Simulation summary

crystal; symmetry; method; mean atomic volume [Å^3/atom]; experimental value
rhombohedral thallium tin triiodide (TlSnI3); R3c; r²SCAN; 45.6; -
tetragonal AgYOS; P4/nmm; r²SCAN+D4; 16.9; -
hexagonal Hf9Re4Cu; P63/mmc; r²SCAN; 19.3; -
tetragonal ordered Cs0.8Rb0.2Au; P4/m; HSEsol; 36.6; -
rhombohedral TiV2B6; R-3m; GGA-PBE; 8.1; -
monoclinic bismuth monobromide (BiBr); C2/m; r²SCAN+D4; 35.5; -
K2MoO4; C2/m; GGA-PBE; 19.1; volume = 18.21 Å³/atom (diffraction)
orthorhombic EuPd2Al; Cmcm; r²SCAN; 20.1; -
Li2Sn5; P4/mbm; r²SCAN; 23.5; volume = 23.56 Å³/atom (diffraction)
LuBO3; Pnma; GGA-PBE; 11.8; LuBO3 (R-3c): volume = 11.31 Å³/atom (diffraction)
BaGeTeO6; P-6c2; r²SCAN+rVV10; 14.5; -
cubic calcium bromide chloride (CaBrCl); F-43m; GGA-PBE; 34.9; -
monoclinic KSbS2; Pc; HSE06+D3; 26.2; -
Ba2InTaO6; Fm-3m; GGA-PBE; 14.7; -
LiAg2FeF6; Fm-3m; HSE; 12.3; -
cubic Cs2PbCdF6; Fm-3m; r²SCAN+rVV10; 19.8; -
tetragonal Cs3CrO4F; I4/mcm; r²SCAN; 21.9; -
orthorhombic Mn2FeO3F; Ima2; r²SCAN+U+rVV10; 11.8; -
monoclinic HgNi3O6; C2/m; r²SCAN; 12.2; -
cubic ZnPt(CN)6; Fm-3m; r²SCAN+rVV10; 21.0; -
Cs2CoF6; I4/mmm; r²SCAN; 19.6; Cs2CoF6 (Fm-3m): volume = 19.68 Å³/atom (diffraction)
ZrO2; Pca21; GGA-PBE; 11.6; volume = 11.28 Å³/atom (diffraction)
rhombohedral Sc4Be3Ge4; R3m; r²SCAN; 16.5; -
orthorhombic Th3ON3Br; Cmcm; r²SCAN+rVV10; 20.2; -